Simulation summary

formula, space group, method, result, experiment
orthorhombic perovskite barium zirconium trisulfide, -, HSE, calculated E_g (direct) 1.80 eV; calculated E_g^SOC 1.75 eV, "band gap 1.81 eV (distorted perovskite, ceramic, 300 K, photoluminescence), band gap 1.78 eV (powder, diffuse reflectance)"
Ta2O2(Se2O5)(SeO3)2, Pc, r²SCANh, calculated E_g (direct) 3.91 eV; ρ_calc 5.45 g/cm³; signed distance to the hull of all other phases (positive above) 9 meV per atom, -